DFT (PBEsol) predicts that TiAg₂Cs₂Te₄ (P2, #3) has a calculated energy gap of 0.92 eV.

rev-vdW-DF2 gives a (010) film of ZnCo₂Hf₂ (approximately 10 Å thick, indexed in the unit cell of the ordered structure) a calculated energy gap of 0.00 eV.

DFT (PBEsol) gives the (1 0 0) facet of RhNb₂ (I4/mcm, #140) (d_slab = 12.4 Å) a calculated energy gap of 0.00 eV.

M11-L predicts that CuS (F4̄3m, #216) has a calculated energy gap of 0.00 eV.

r2SCAN meta-GGA predicts that ZnSn₂PbSe₂S₂ (P1, #1) has a calculated energy gap of 0.86 eV.

HSE06 hybrid DFT predicts that the (100) surface of LaAg2Si2 (I4/mmm) (4.3 Å film) has a calculated energy gap of 0.00 eV.

PBEsol+DMFT gives the (112̄0) facet of CoW (R3̄m, #166) (d_slab = 8.0 Å) a calculated energy gap of 0.00 eV.

HSE06 hybrid DFT gives the (110) surface of HfSeTe (F-43m) (11.0 Å film) a calculated energy gap of 0.59 eV.

HSE06 hybrid DFT predicts that the (1 0 0) facet of AuPt (P4/nmm, #129) (d_slab = 11.2 Å) has a calculated energy gap of 0.00 eV. When bulk Au0.5Pt0.5 (alloy) is measured, the band gap is 0 eV (metallic, no gap).

HSE06 hybrid DFT predicts that the (101̄0) facet of ZnK₄Sb₂ (R3̄m, #166) (d_slab = 8.6 Å) has a calculated energy gap of 0.89 eV.

HSE06 hybrid DFT gives the (3 1 1) facet of In₂Au (Fm3̄m, #225) (d_slab = 9.9 Å) a calculated energy gap of 0.00 eV. Experiment gives bulk In2Au (Fm-3m) a band gap of 0 eV (a metal, no gap).

EV93 predicts that the (0 0 1) facet of CoV₁₁ (Immm, #71) (d_slab = 18.4 Å) has a calculated energy gap of 0.00 eV.

sX-LDA predicts that the (100) surface of Ga5As4Sb (I-4) (18.2 Å film) has a calculated energy gap of 1.28 eV.

HSE06 hybrid DFT gives SmScO3 (Pnma) a calculated energy gap of 4.17 eV. Measurements on SmScO3 (Pnma) find a band gap of 5.55 eV (film, ellipsometry).

DFT (PBEsol) gives the (110) surface of CoSn4 (I41/acd) (4.3 Å film) a calculated energy gap of 0.00 eV.

HSE06 hybrid DFT predicts that AgTi₃S₆ (R3̄, #148) has a calculated energy gap of 0.00 eV.